First-principles data

Calculations on CuAsSe (Pnma) with MACE-MPA-0 (machine-learned potential) yield an average volume per atom of 22.2 Å³ per atom. In the lab, CuAsSe (Pbcn) shows a volume of 21.29 Å³/atom (diffraction). With MS2, we obtain for Pt3Rb2Se2S2 (Fmm2) (1:1 superlattice) (remark: doubtful: it includes the strain energy of another functional's geometry) a formation energy of -0.67 eV/atom. With PBEsol, we obtain for Ga2Hf (P6/mmm) a near-Fermi-level density of states (DOS, window half-width ≈ 0.4 eV) of 0.223 states/eV per atom. Calculations on omega-Ta (P6/mmm) with vdW-DF-cx yield a near-Fermi-level density of states (DOS, window half-width ≈ 0.4 eV) of 1.034 states/eV per atom. Calculations on ε-Ag3Sn (Pmmn) with LDA yield a calculated band gap of 0.00 eV. In the lab, it shows a band gap of 0 eV (a metal, no gap). With PET-OMat-S (machine-learned potential), we obtain for Nb2SeS (Pmm2) (1 + 1 superlattice) a formation energy of -0.72 eV/atom. With BEEF-vdW, we obtain for Rb2SrCaAsP (Pmm2) (1 + 1 superlattice) an incompressibility of 20 GPa. With HSE06, we obtain for AlScAg2O4 (P2/m) (1:1 superlattice) an avg. distance from Al to its 6 NNs of 1.952 angstrom and an avg. distance from Sc to its 6 NNs of 2.092 angstrom. Calculations on SnZr3 (P63/mmc) with rev-vdW-DF2 (remark: doubtful: it includes the strain energy of another functional's geometry) yield a formation energy of -0.38 eV/atom. Calculations on CoNiAu2Cu2In2 (P-4m2) (1 + 1 superlattice) with HSE06 (remark: not the ground state) yield a total magnetic moment per atom of 0.25 μ_B/atom. Calculations on AlCrV2 (P42/mmc) with vdW-DF-cx yield a near-Fermi-level density of states (DOS, window half-width ≈ 0.4 eV) of 1.244 states/eV per atom. With r2SCAN+D3(BJ), we obtain for Cs2LuScTe4 (R-3m) (1 + 1 superlattice) a formation energy of -1.53 eV/atom. With PBEsol, we obtain for ordered Zr0.5Ti0.5Pd2 (Cmmm) a near-Fermi-level density of states (DOS, window half-width ≈ 0.4 eV) of 0.622 states/eV per atom. With PBEsol, we obtain for BiMnNi6 (Fm-3m) (1:1 superlattice) a density ρ of 10.53 g/cc, a mean distance to the closest neighbouring atom of 2.580 angstrom, a unit cell dimension a of 7.296 angstrom, an avg. distance from Bi to its 12 NNs of 2.580 angstrom and an avg. distance from Mn to its 12 NNs of 2.580 angstrom. With LAK, we obtain for WPt (Pmma) a formation energy of -0.20 eV/atom. Calculations on InBiAsP (R3m) (1:1 superlattice) with r2SCAN yield a calculated band gap of 0.00 eV.